DFT results

compound	symmetry	system	lab value	method	remark	result
α-manganese(II) telluride(10-10) surface	-	7.3 Å thick film	MnTe (P63/mmc): work function = 5.14 eV (film, UPS)	LDA	not the ground state	work function Φ 4.82 eV
Al4As3Sb	Amm2	-	-	SevenNet-0 (machine-learned potential)	-	GH 26.09 GPa; polycrystalline Young's modulus (Hill) 68.40 GPa
ordered Ga0.5Al0.5Te	P3m1	nanosheet, 1-layer	-	r2SCAN+D3(BJ)	-	calculated minimum direct band gap 2.692 eV
ordered ScGa0.5Al0.5S3	R3	-	-	PW91	-	calculated energy band gap 1.02 eV
Ni2As	P-62m	-	-	MACE-MPA-0 (machine-learned potential)	-	GH 17.78 GPa; polycrystalline Young's modulus (Hill) 51.36 GPa; elastic stiffness c11 221.2 GPa; elastic stiffness c12 149.9 GPa; elastic stiffness c13 139.7 GPa; elastic stiffness c33 149.9 GPa
SnC2Si2	Cm	-	-	LDA	doubtful: it includes the strain energy of another functional's geometry	ΔHf 0.52 eV atom⁻¹
β-indium monoselenide	-	Cl_Se, 1 of 16 replaced	-	SevenNet-0+D3(BJ) (machine-learned potential)	-	energy of substitution -0.59 eV
CoNi3	Cmmm	V_Ni^0 (next to 2 Co and 10 Ni), periodic cell with 32 atoms	-	r2SCAN	-	average DOS within approximately ±0.4 eV of the Fermi level 1.029 states/eV per atom; spin polarization near EF -73.04 %; net μ_spin per cell 31.34 Bohr magnetons; largest local magnetic moment (spin contribution) 2.009 Bohr magnetons
Nb6InSn	Pm-3	neutral In-on-Sn antisite, 32-atom cell	-	PBEsol	-	average DOS within approximately ±0.4 eV of the Fermi level 1.230 states/eV per atom
hexagonal close-packed potassium metal(0001) surface	-	11.7 Å thick film	K (Im-3m): work function = 2.2 eV (approximate value, photoelectric)	PBE	-	work function Φ 2.46 eV
Si3CGe2	I-4m2	N_C, 1 of 5 replaced	-	PBEsol	-	average DOS within approximately ±0.4 eV of the Fermi level 0.170 states/eV per atom
WVN2	P6_3/mmc	Vac_N^0, periodic cell with 32 atoms	-	PBEsol	-	average DOS within approximately ±0.4 eV of the Fermi level 0.361 states/eV per atom
MgSiN2 (magnesium silicon nitride)	R-3m	-	MgSiN2 (Pna21): smallest direct gap = 6.35 eV (film, optical transmittance)	HSEsol	-	calculated minimum direct band gap 6.607 eV
VTaC2	P4/mmm	Vac_C^0 (next to 4 Ta and 2 V), 32 atoms per supercell, pure elements as reference	-	MACE-MPA-0 (machine-learned potential)	-	E_form -0.04 eV
TaNbC(11-20) surface	P3m1	4.7 Å thick film	-	PBE	-	surface energy σ 3.16 J/m^2
AuBe	P213	(001) surface, 7.0 Å film	-	PBE+SOC	-	work function Φ 4.84 eV
Ta2O5 (tantala)	Cmmm	(010) facet, 13.0 Å thick film	bulk Ta2O5 (phase not stated): band gap = 4.0 eV	HSE06@PBE	-	calculated energy band gap 2.85 eV
Cd2HgS2Se	P3m1	-	-	PBE	without LO-TO splitting	maximum zone-center phonon frequency (no LO-TO splitting) 271 cm⁻¹
HfSSe	P3m1	nanosheet, 4L	-	PW91	doubtful	E_vac − E_VBM 5.66 eV
MoP	P-6m2	(11-20) surface, 6.4 Å film	-	PBEsol	-	surface energy σ 2.67 J/m^2
Zr4As5P3	Pm	Sb substituting for As (site 3 of 5), 20% Sb	-	PW91	-	average DOS within approximately ±0.4 eV of the Fermi level 0.192 states/eV per atom
wurtzite indium(III) phosphide(10-10) surface	P6_3mc	3.6 Å thick film	InP (F-43m): surface energy = 0.86 J/m² (single crystal, (110) face, indentation bend fracture)	PBE	-	surface energy σ 0.40 J/m^2
H4NBr phase IV(110) surface	-	11.2 Å thick film	-	PBE0@PBE	-	calculated energy band gap 5.68 eV
Ir4Mn3Al	Im-3m	Ge_Mn, 1 of 12 replaced	-	PET-OMat-S (machine-learned potential)	-	energy of substitution -0.22 eV